First-principles data

Compound, Space group, System, experimental value, Theory, Volume [Å^3/atom]
Ag2Zn4AlSi, P-6m2, -, -, PBEsol, 16
V8Au, "I4/mmm, #139", -, -, HSE06, 13
Ti6Ga2C, P4/mmm, -, -, HSE12s, 15
TmBi2O4Br, "P4/mmm, #123", -, volume 16.95 Å³/atom (diffraction), r2SCAN, 17
CdNi2AuN, "P4/mmm, #123", -, -, AM05, 13
Li2CdSnBr6, "R3, #146", +0.75% biaxial strain in the (10-10) plane, -, r2SCAN, 28
In2GaAlSb2AsP, "Cm, #8", -, -, HSE06, 28
CuAg, "P4/nmm, #129", -, -, vdW-DF3-opt1, 14